Simulation summary

Within r²SCAN, a neutral vacant O site (site 3 of 4) in Ga2Al2SnO8 (C2/m) (39-atom cell, from the pure elements) is found to have a defect formation enthalpy ΔHf of 6.32 eV.

Tl2ZnI2Cl2 (P21) was studied in AM05, where its calculated band gap Eg equals 3.33 eV.

A Si atom occupying a B lattice site in a sheet of BN (6.25% Si) was studied in HSEsol, where its calculated widest DOS gap near the Fermi level EF equals 2.797 eV, its calculated HOMO-LUMO gap equals 2.797 eV, its cell spin magnetic moment equals 1 μB and its highest spin magnetic moment among all atomic sites equals 0.256 μB.

Within BLYP, the GeBiTe2 (11-20) surface (R-3m) (8.3 Å film) is found to have a work function Φ of 3.82 eV.

Within GGA-PBEsol, a Pt atom occupying a Ru lattice site in RuIr (R-3m) (1 in 16) is found to have an average DOS within approximately ±0.4 eV of the Fermi level of 0.934 states/eV per atom.

The (10-10) surface of wurtzite ZnO (P63mc) (5.6 Å film) was studied in PW91 (remark: doubtful: it includes the strain energy of another functional's geometry), where its surface energy σ equals 0.86 J/m2.

Ba4HF3Cl4 (I-42m) was studied in PET-MAD-S 1.6 (machine-learned potential), where its V/N equals 23.4 Å^3/atom.

Within GGA-PBE, a neutral vacant N site (next to 6 W) in TaW2N3 (P-6m2) (24-atom cell) is found to have a mean radial shift ⟨Δr⟩ of the defect's first neighbours (negative if inward) of -0.030 Å and a maximum host-atom displacement of 0.056 Å.

NiFe (P4/mmm) was studied in GGA-PBE, where its net magnetization equals 1.52 μB/atom. Measurements on Fe0.5Ni0.5 (alloy, Fm-3m) find a saturation moment per atom of 1.69 μB (experimental value quoted from Swartzendruber et al.).

Within GGA-PBEsol, the ilmenite-type MnNiO3 (0001) surface (13.7 Å film) (remark: not the ground state; doubtful) is found to have a work function Φ of 5.06 eV.

A neutral Zn vacancy (site 3 of 3) in Mg2CdZn3S6 (P3m1) (36-atom cell, from the pure elements) was studied in DFT-LDA, where its defect formation enthalpy ΔHf equals 4.27 eV.

Within GGA-PBEsol, the (001) surface of Au (Fm-3m) (10.3 Å film) is found to have an average DOS within approximately ±0.2 eV of the Fermi level of 0.265 states/eV per atom.

Within GGA-PBEsol, Sn4GeSeTe4 (Cm) is found to have a length of lattice vector a of 7.514 Å, a unit-cell parameter b of 4.338 Å and a unit-cell parameter c of 18.03 Å.

Within PET-MAD-S 1.6 (machine-learned potential), Al2InGa3As4N2 (Cm) is found to have a ΔHf of -0.46 eV per atom.

A Te atom occupying a Sb lattice site (site 2 of 4) in In2Ga3AlSb6 (Pmm2) (1 in 12) was studied in SevenNet-0 (machine-learned potential), where its energy of substitution equals -0.38 eV.

The (11-20) surface of InAl3N4 (P3m1) (4.8 Å film) was studied in GGA-PBEsol, where its calculated band gap Eg equals 1.13 eV.

Within BLYP, Ba2SrCaTi4O12 (I4/mmm) is found to have a largest normal-mode wavenumber at the simulation cell's Brillouin-zone center of 757.9 cm^-1.

Within PBE+D3(BJ), a sheet of VSnS3Se (Cm) (2 layers) (remark: doubtful) is found to have a work function Φ of 5.61 eV.

the PtAgCuZn (110) surface (Pmm2) (8.9 Å film) was studied in optB86b-vdW (remark: doubtful: the k-mesh, or the interpolation on it, may be too coarse), where its work function Φ equals 5.03 eV.

Within r²SCAN, a neutral vacant O site (site 7 of 8) in Hf2MoWO10 (Cm) (28-atom cell, from the pure elements) (remark: doubtful: it includes the strain energy of another functional's geometry) is found to have a defect formation enthalpy ΔHf of 3.42 eV.

A (110) film of BaCl2 (about 10 Å thick, with Sr for the outermost Ba) was studied in HSE06@PBE, where its calculated band gap Eg equals 5.81 eV.

Within GGA-PBEsol, Ge3N4 (I-43d) is found to have a bulk modulus B of 188 GPa. Experiment gives Ge3N4 (Fd-3m) a bulk modulus of 295 GPa (powder, high-pressure equation of state).

Within GGA-PBEsol, the (010) surface of CoNiB (Ima2) (9.8 Å film) is found to have an average DOS within approximately ±0.2 eV of the Fermi level of 0.954 states/eV per atom, a spin polarization near EF of -16.60 % and a highest spin magnetic moment among all atomic sites of 1.228 μB.

Within GGA-PBEsol, the (010) surface of Cd3ZnTe4 (Cm) (6.8 Å film) is found to have an average nearest-neighbour interatomic distance of 2.680 Å, a film thickness measured between the outermost atomic centers of 5.006 Å and a minimum nearest-neighbour distance of 2.562 Å.